Simulation summary

At the LAK level, B6O [R-3m] (remark: doubtful) shows a hole effective mass (harmonic mean over directions) of 0.514 mₑ.
According to r2SCAN, SrCu2P2 [I4/mmm] has a mean density of states in a window of roughly ±0.2 eV centred on E_F of 0.218 states/eV per atom.
According to PBEsol, TaMo2 [I4/mmm] has a bulk modulus B of 260 GPa.
At the PBE level, IrCu [P4/mmm] shows an elastic Debye temperature θ_D of 299.5 K.
At the HSE06 level, cubic BAs [F-43m] (+1.5% biaxial strain in the (001) plane) shows a calculated minimum direct band gap of 3.894 eV. Experimentally, unstrained BAs (F-43m) has a smallest direct gap of 4.12 eV (298 K, ellipsometry).
According to r2SCAN, full-Heusler LiPd2Ge (-1% uniaxial strain along [001]) has a mean density of states in a window of roughly ±0.2 eV centred on E_F of 0.412 states/eV per atom, an average electron speed at the Fermi level of 7.728 10⁵ m/s, an unscreened plasma energy averaged over polarisation directions of 7.301 eV, an in-plane Drude plasma frequency of 7.405 eV, a Drude ħω_p (c-axis component) of 7.088 eV and a ⟨ρλ⟩ (orientational average) of 7.768 10⁻¹⁶ Ω m².
At the PET-MAD-S 1.6 (machine-learned potential) level, Ni3Si [Pm-3m] (-0.8% uniaxial strain along [111]) shows an energy difference ΔE with respect to the unstrained lattice of 0.741 meV per atom and a σ_uniaxial (tensile > 0) of -2.839 GPa.
According to r2SCAN, WMoB [P3m1] (on the lattice of WMoC) has an electron-phonon resistivity at 300 K of 10.7 micro-ohm cm.
At the r2SCAN+D3(BJ) level, cubic CdTe (+2.4% uniaxial strain along [110], other dimensions held) shows a calculated band gap of 1.08 eV. When unstrained CdTe (sphalerite, F-43m) is measured, the band gap is 1.5 eV (at Γ).
At the r2SCAN level, fcc Ir [Fm-3m] (+3% biaxial strain in the (001) plane) shows an electron-phonon resistivity at 300 K of 6.3 micro-ohm cm. When unstrained Ir (Fm-3m) is measured, the resistivity is 5.3 μΩ cm (298 K, near room temperature).
According to SCAN, Al2AsP [P-4m2] has an atomic volume of 21.6 Å3/atom.
At the PBEsol level, wurtzite BP [P63mc] (-1.2% biaxial strain in the (11-20) plane) shows a calculated band gap of 0.69 eV. Experiment gives unstrained BP (phase not stated) a band gap of 2.1 eV (indirect, approximate).
At the revPBE level, body-centered cubic Ta shows a mean density of states in a window of roughly ±0.2 eV centred on E_F of 1.300 states/eV per atom, an average electron speed at the Fermi level of 6.110 10⁵ m/s, an unscreened plasma energy averaged over polarisation directions of 9.048 eV and a ⟨ρλ⟩ (orientational average) of 4.145 10⁻¹⁶ Ω m². Measurements on it find a plasma energy of 7.2 eV (295 K, Drude fit).
According to PET-OMAD-S (machine-learned potential), zinc-blende ZnS [F-43m] (at 4.5 GPa) has a lattice thermal conductivity (κ_xx + κ_yy + κ_zz)/3 at room temperature of 44.94 W/m·K and a κ_l,avg (300 K, no isotope scattering) of 53.21 W/m·K. Experimentally, ZnS (F-43m) at ambient pressure has a thermal conductivity of 27 W/(m K) (300 K).
At the PBE level, PbTiSe3 [P4mm] (remark: doubtful: it includes the strain energy of another functional's geometry) shows an E_form of -0.72 eV atom⁻¹.
According to PBEsol, Pd [Fm-3m] has an e-ph coupling constant of 0.343 and a conduction-electron mean free path at room temperature of 7.596 nm.